Calculations on SrScAg5 [I-4m2] with GGA-PBEsol yield a volume of 20.4 Å³ per atom.

With DFT-LDA, we obtain for Cu2In2STe2Se [P1] a volume of 25.0 Å³ per atom.

With SevenNet-l3i5 (machine-learned potential), we obtain for palmierite-type Ba3Nb2O8 [R-3m] (-0.8% biaxial strain in the (0001) plane) a volume of 18.0 Å³ per atom. As measured, unstrained Ba3Nb2O8 (R-3m) has a volume of 17.29 Å³/atom (diffraction).

Calculations on LaSc3InN5 [Imm2] with r²SCAN yield a volume of 13.2 Å³ per atom.

With SevenNet-0 (machine-learned potential), we obtain for SrCu3Zn2 [P6/mmm] a volume of 17.4 Å³ per atom.

Calculations on LaYCu2Al6 [Amm2] with r2SCAN+SOC yield a volume of 18.8 Å³ per atom.

Calculations on Zr2AuCu [P4/mmm] with PET-OMat-S (machine-learned potential) (remark: doubtful: it relaxed to a cell whose proportions differ from the given one's by over 8%) yield a volume of 18.8 Å³ per atom.

Calculations on Zn4S2SeTe [Pm] (-0.8% uniaxial strain along [100]) with GGA-PBEsol yield a volume of 21.9 Å³ per atom.